Q: What does HSE06 give for Hg4BeS4Te [R3m]?
A: The lowest zone-centre optic mode frequency (negative when imaginary) is 13.49 cm-1.

When unstrained Nb (Im-3m) is measured, the band gap is 0 eV (a metal, no gap).
Task: estimate the r2SCAN result for body-centered cubic Nb (+1% biaxial strain in the (001) plane).
Answer: computed band-gap energy 0.00 eV

Task: estimate the r2SCAN+SOC result for TaWVC3 [R3].
Answer: near-Fermi-level density of states (DOS, window half-width ≈ 0.2 eV) 0.752 states/eV per atom

Q: What does PBEsol give for Rb2SnCl2Br4 [C2/m] (remark: doubtful)?
A: The harmonic mean of the directional hole effective masses is 1.083 m_0.

Q: What does r2SCAN give for InKO2 [R-3m] (remark: without LO-TO splitting)?
A: The highest Γ-point phonon frequency is 488 cm-1.

Q: What does PBEsol give for PdCaTe [P-6m2]?
A: The compression modulus is 66 GPa.

Q: What does BEEF-vdW give for NiCdSrK2S4 [Cm] (remark: doubtful: it includes the strain energy of another functional's geometry)?
A: The E_form is -1.06 eV atom⁻¹.

When CsI (Pm-3m) is measured, the band gap is 6.4 eV.
Q: What does r2SCANh give for CsCl-type CsI?
A: The computed band-gap energy is 5.02 eV.

Q: What does WC give for ScAgTe2 [P-4m2]?
A: The computed band-gap energy is 1.29 eV.

In the lab, unstrained TiSe2 (1T, normal state (1x1x1), P-3m1) shows a band gap of 0.08 eV (300 K, ARPES).
Task: estimate the PBEsol+DMFT result for 1T-TiSe2 [P-3m1] (+3% shear strain between [1-100] and [0001]).
Answer: computed band-gap energy 0.00 eV

Q: What does PET-OMat-S (machine-learned potential) give for Ga5InPAs5 [Pmm2]?
A: The mean atomic volume is 24.2 Å3/atom.

Task: estimate the PET-MAD-S 1.6 (machine-learned potential) result for MoW2TaP4 [Pmm2].
Answer: Voigt–Reuss–Hill shear modulus 120.8 GPa, VRH-averaged elastic modulus E 305.0 GPa, polycrystalline Poisson's ratio ν (Hill average) 0.263, isotropic aggregate VP 5.899 km s⁻¹, polycrystalline transverse sound velocity 3.347 km s⁻¹ and Debye temperature from elastic wave velocities 451.3 K

Task: estimate the r2SCAN+SOC result for RuHf4 [I4/m].
Answer: computed band-gap energy 0.00 eV

Task: estimate the PBEsol result for Ge7Sn3 [Imm2].
Answer: compression modulus 57 GPa

Q: What does HSE06 give for Pt5Ag3 [Amm2] (remark: without LO-TO splitting)?
A: The highest Γ-point phonon frequency is 202 cm-1.

Q: What does HSE06 give for Ti2SiGe [P2/m]?
A: The Debye temperature from elastic wave velocities is 370.3 K.

Q: What does HSE06 give for Sr5AsP7 [Cm]?
A: The computed band-gap energy is 1.75 eV.

Q: What does PBEsol give for MnTa3 [P4/mmm]?
A: The lowest zone-centre optic mode frequency (negative when imaginary) is 107.4 cm-1.

Task: estimate the SCAN result for RhRuZr2 [Fm-3m].
Answer: near-Fermi-level density of states (DOS, window half-width ≈ 0.2 eV) 0.732 states/eV per atom and average Fermi velocity 4.036 10⁵ m/s

Q: What does PBEsol give for La6Sb3Se2S [C2/m] (+3% uniaxial strain along [010])?
A: The mean atomic volume is 30.9 Å3/atom.

Q: What does PET-OMAD-S (machine-learned potential) give for Sn3Si7 [I-4m2] (at 0.5 GPa) (remark: without LO-TO splitting)?
A: The highest Γ-point phonon frequency is 470 cm-1.

Task: estimate the PBEsol result for Cs2RbMg3H9 [R-3m] (-3% uniaxial strain along [11-20]).
Answer: lowest zone-centre optic mode frequency (negative when imaginary) 57.20 cm-1

Task: estimate the r2SCAN+D3(BJ) result for Ag2CaSiSe2S2 [C2].
Answer: E_form -0.91 eV atom⁻¹

Q: What does WC give for PtMo3Hf2 [R-3m]?
A: The near-Fermi-level density of states (DOS, window half-width ≈ 0.2 eV) is 0.933 states/eV per atom.

Q: What does PET-MAD-S 1.6+D3(BJ) (machine-learned potential) give for InAl3Sb2As2 [Cm] (-0.8% biaxial strain in the (010) plane)?
A: The lowest zone-centre optic mode frequency (negative when imaginary) is 37.98 cm-1.

Task: estimate the r2SCAN result for Hg4SSeTe2 [Amm2].
Answer: crystal density 7.695 g/cc, average distance from each atom to its closest neighbor 2.677 angstrom, a-axis lattice constant 4.477 angstrom, lattice constant b 8.964 angstrom, c 12.57 angstrom and avg. NN distance at the Hg site (4 neighbors) 2.739 angstrom

Task: estimate the r2SCAN result for BiCaBaPO6 [R3].
Answer: lowest zone-centre optic mode frequency (negative when imaginary) 117.8 cm-1, mean electronic dielectric constant ε∞ 4.752, mean long-wavelength refractive index 2.180 and birefringence (ne − no) -0.085

When GaP (zincblende, F-43m) is measured, the density is 4.13 g/cm³ (300 K).
Task: estimate the r2SCAN result for rock salt GaP.
Answer: crystal density 4.998 g/cc, average distance from each atom to its closest neighbor 2.558 angstrom, a-axis lattice constant 5.115 angstrom and avg. NN distance at the Ga site (6 neighbors) 2.558 angstrom

Q: What does mBEEF give for CuAu3Cl4 [I-42m]?
A: The E_form is -0.04 eV atom⁻¹.

Task: estimate the MACE-MPA-0 (machine-learned potential) result for chalcopyrite MgGeP2 (+0.75% shear strain between [100] and [001]).
Answer: E_strained − E_unstrained 0.146 meV atom⁻¹ and σ_shear 0.281 GPa

Task: estimate the RS-DDH result for Bi2BaO4 [C2/m] (+2.4% biaxial strain in the (100) plane, other dimensions held).
Answer: computed band-gap energy 4.32 eV

Task: estimate the optB88-vdW result for Li2Ga2S3Se [R3m].
Answer: near-Fermi-level density of states (DOS, window half-width ≈ 0.2 eV) 0.549 states/eV per atom